First-principles data

At the DFT (PBEsol) level, Cu2PdH2 in I4/mmm (lattice fixed to that of Li2PdH2) shows a mean nearest-neighbour distance of 1.719 angstrom and a mean distance between the copper site and the 5 closest atoms of 2.075 angstrom.
According to hybrid DFT (HSE06), CdMgS2 in P3m1 has a calculated VBM–CBM gap of 3.11 eV.
According to hybrid DFT (HSE06), ZrGeC2 in P3m1 (lattice fixed to that of ZrSiC2) has a calculated VBM–CBM gap of 1.89 eV.
At the DFT (PBEsol) level, fcc palladium (under an applied pressure of 2 GPa) shows an electronic density of states near the Fermi level (within about 0.2 eV) of 2.114 states/eV per atom, an avg. Fermi velocity v_F of 3.003 10⁵ m/s, a Drude plasma energy ħω_p averaged over directions of 7.535 eV and an orientationally averaged ρλ figure of merit of 4.044 10⁻¹⁶ Ω m². In experiments on Pd (Fm-3m) at ambient pressure, the plasma energy is 5.46 eV (Drude fit by eye to infrared optical constants).
According to DFT (PBE), zincite (zinc oxide) (-1% isotropic strain within the (0001) plane) has an electron effective mass of 0.13 m_0. Measurements on unstrained ZnO (wurtzite, P63mc) find an electron mass of 0.28 m_e (isotropic).
According to DFT (PBEsol), cubic boron arsenide (-3% isotropic strain within the (001) plane) has a V/N of 13.0 Å³ per atom. As measured, unstrained BAs (F-43m) has a volume of 13.63 Å³/atom (diffraction).
At the DFT (PBE) level, magnesium germanium nitride in R-3m ([0001] axis strained uniaxially by +1.6%) shows a calculated smallest direct gap of 2.520 eV. In experiments on MgGeN2 (Pna21), the band gap is 4.28 eV (film, optical transmittance).
According to PBE0, MgBe2N2 in P-3m1 ([0001] axis strained uniaxially by -0.5%) has a calculated VBM–CBM gap of 6.16 eV.